First-principles data

## Mg<sub>7</sub>CrS<sub>8</sub> [I4/mmm], temperature: 300
HSE results
remark: without scattering by spins, k-mesh untested
lattice thermal conductivity in its best direction at 300 K by the Boltzmann equation in HSE06: 8.34 W/(m K)
mean lattice thermal conductivity with one isotope of each element at 300 K by the Boltzmann equation in HSE06: 8.01 W/(m K)
lattice thermal conductivity along a at 300 K by the Boltzmann equation in HSE06: 8.34 W/(m K)
lattice thermal conductivity along b at 300 K by the Boltzmann equation in HSE06: 8.34 W/(m K)
lattice thermal conductivity along c at 300 K by the Boltzmann equation in HSE06: 7.01 W/(m K)

## CuPdO<sub>2</sub> [Pmna], temperature: 300
HSE results
remark: without scattering by spins
lattice thermal conductivity in its best direction at 300 K by the Boltzmann equation in HSE06: 78.32 W/(m K)
mean lattice thermal conductivity with one isotope of each element at 300 K by the Boltzmann equation in HSE06: 79.72 W/(m K)
lattice thermal conductivity along a at 300 K by the Boltzmann equation in HSE06: 71.62 W/(m K)
lattice thermal conductivity along b at 300 K by the Boltzmann equation in HSE06: 73.66 W/(m K)
lattice thermal conductivity along c at 300 K by the Boltzmann equation in HSE06: 78.32 W/(m K)

## Be2GeSiN4 [I-4]
HSE results
lattice thermal conductivity in its best direction at 300 K by the Boltzmann equation in HSE06: 112.39 W/(m K)

## yttrium scandate (YScO<sub>3</sub>) [P6<sub>3</sub>cm], temperature: 300
HSE results
lattice thermal conductivity in its best direction at 300 K by the Boltzmann equation in HSE06: 11.03 W/(m K)
mean lattice thermal conductivity with one isotope of each element at 300 K by the Boltzmann equation in HSE06: 10.84 W/(m K)
share of the heat-carrying phonons' scattering that is by four-phonon collisions at 300 K by the Boltzmann equation in HSE06: 4.7 %
free path beyond which half of the heat is carried at 300 K by the Boltzmann equation in HSE06: 67.4 nm
lattice thermal conductivity along a at 300 K by the Boltzmann equation in HSE06: 11.03 W/(m K)
lattice thermal conductivity along b at 300 K by the Boltzmann equation in HSE06: 11.03 W/(m K)
observed: YScO3 (cubic sesquioxide, Ia-3): thermal conductivity = 4.1 W/(m K) (single crystal, undoped)

## WMoS<sub>4</sub> [P-6m2], temperature: 300
HSE06+D3 results
lattice thermal conductivity in its best direction at 300 K by the Boltzmann equation in HSE06: 163.27 W/(m K)
mean lattice thermal conductivity with one isotope of each element at 300 K by the Boltzmann equation in HSE06: 141.04 W/(m K)
share of the heat-carrying phonons' scattering that is by four-phonon collisions at 300 K by the Boltzmann equation in HSE06: 3.0 %
free path beyond which half of the heat is carried at 300 K by the Boltzmann equation in HSE06: 277.8 nm
lattice thermal conductivity along a at 300 K by the Boltzmann equation in HSE06: 163.27 W/(m K)
lattice thermal conductivity along b at 300 K by the Boltzmann equation in HSE06: 163.27 W/(m K)

## half-Heusler ScRhTe, temperature: 300
HSE results
lattice thermal conductivity in its best direction at 300 K by the Boltzmann equation in HSE06: 14.68 W/(m K)
mean lattice thermal conductivity with one isotope of each element at 300 K by the Boltzmann equation in HSE06: 14.99 W/(m K)
share of the heat-carrying phonons' scattering that is by four-phonon collisions at 300 K by the Boltzmann equation in HSE06: 4.8 %
free path beyond which half of the heat is carried at 300 K by the Boltzmann equation in HSE06: 49.9 nm
lattice thermal conductivity along a at 300 K by the Boltzmann equation in HSE06: 14.68 W/(m K)
lattice thermal conductivity along b at 300 K by the Boltzmann equation in HSE06: 14.68 W/(m K)

## molybdenum(III) oxide (Mo<sub>2</sub>O<sub>3</sub>) [P6<sub>3</sub>22], temperature: 300
HSE results
remark: without scattering by electrons or spins, k-mesh untested
lattice thermal conductivity in its best direction at 300 K by the Boltzmann equation in HSE06: 20.90 W/(m K)
mean lattice thermal conductivity with one isotope of each element at 300 K by the Boltzmann equation in HSE06: 11.48 W/(m K)
lattice thermal conductivity along a at 300 K by the Boltzmann equation in HSE06: 5.99 W/(m K)
lattice thermal conductivity along b at 300 K by the Boltzmann equation in HSE06: 5.99 W/(m K)
lattice thermal conductivity along c at 300 K by the Boltzmann equation in HSE06: 20.90 W/(m K)

## magnesium ditelluride (MgTe<sub>2</sub>) [Pnnm], temperature: 300
HSE results
lattice thermal conductivity in its best direction at 300 K by the Boltzmann equation in HSE06: 5.02 W/(m K)
mean lattice thermal conductivity with one isotope of each element at 300 K by the Boltzmann equation in HSE06: 3.85 W/(m K)
share of the heat-carrying phonons' scattering that is by four-phonon collisions at 300 K by the Boltzmann equation in HSE06: 15.6 %
free path beyond which half of the heat is carried at 300 K by the Boltzmann equation in HSE06: 21.2 nm
lattice thermal conductivity along a at 300 K by the Boltzmann equation in HSE06: 3.23 W/(m K)
lattice thermal conductivity along b at 300 K by the Boltzmann equation in HSE06: 2.91 W/(m K)

## HfSnO<sub>4</sub> [Cmmm], temperature: 300
HSE results
lattice thermal conductivity in its best direction at 300 K by the Boltzmann equation in HSE06: 47.86 W/(m K)
mean lattice thermal conductivity with one isotope of each element at 300 K by the Boltzmann equation in HSE06: 34.44 W/(m K)
share of the heat-carrying phonons' scattering that is by four-phonon collisions at 300 K by the Boltzmann equation in HSE06: 3.5 %
free path beyond which half of the heat is carried at 300 K by the Boltzmann equation in HSE06: 77.6 nm
lattice thermal conductivity along a at 300 K by the Boltzmann equation in HSE06: 28.08 W/(m K)
lattice thermal conductivity along b at 300 K by the Boltzmann equation in HSE06: 25.48 W/(m K)

## TiGeO<sub>4</sub> [Cmmm], temperature: 300
HSE results
lattice thermal conductivity in its best direction at 300 K by the Boltzmann equation in HSE06: 27.17 W/(m K)
mean lattice thermal conductivity with one isotope of each element at 300 K by the Boltzmann equation in HSE06: 18.93 W/(m K)
share of the heat-carrying phonons' scattering that is by four-phonon collisions at 300 K by the Boltzmann equation in HSE06: 6.7 %
free path beyond which half of the heat is carried at 300 K by the Boltzmann equation in HSE06: 25.8 nm
lattice thermal conductivity along a at 300 K by the Boltzmann equation in HSE06: 13.64 W/(m K)
lattice thermal conductivity along b at 300 K by the Boltzmann equation in HSE06: 15.13 W/(m K)

## Lu2Si2O7 [C2/m], temperature: 300
HSE results
lattice thermal conductivity in its best direction at 300 K by the Boltzmann equation in HSE06: 11.51 W/(m K)
mean lattice thermal conductivity with one isotope of each element at 300 K by the Boltzmann equation in HSE06: 9.62 W/(m K)
share of the heat-carrying phonons' scattering that is by four-phonon collisions at 300 K by the Boltzmann equation in HSE06: 11.4 %
free path beyond which half of the heat is carried at 300 K by the Boltzmann equation in HSE06: 70.4 nm
lattice thermal conductivity along a at 300 K by the Boltzmann equation in HSE06: 11.02 W/(m K)
lattice thermal conductivity along b at 300 K by the Boltzmann equation in HSE06: 7.73 W/(m K)
observed: thermal conductivity = 8.7 W/(m K) (polycrystal, 295 K, steady-state thermoreflectance)

## calcium titanate (CaTiO<sub>3</sub>) [R-3], temperature: 300
HSE results
lattice thermal conductivity in its best direction at 300 K by the Boltzmann equation in HSE06: 7.80 W/(m K)
mean lattice thermal conductivity with one isotope of each element at 300 K by the Boltzmann equation in HSE06: 7.57 W/(m K)
share of the heat-carrying phonons' scattering that is by four-phonon collisions at 300 K by the Boltzmann equation in HSE06: 4.5 %
free path beyond which half of the heat is carried at 300 K by the Boltzmann equation in HSE06: 34.8 nm
lattice thermal conductivity along a at 300 K by the Boltzmann equation in HSE06: 7.80 W/(m K)
lattice thermal conductivity along b at 300 K by the Boltzmann equation in HSE06: 7.80 W/(m K)
observed: CaTiO3 (Pnma): thermal conductivity = 0.0473 W/(cm K), or 4.73 W/(m K) (317.8 K)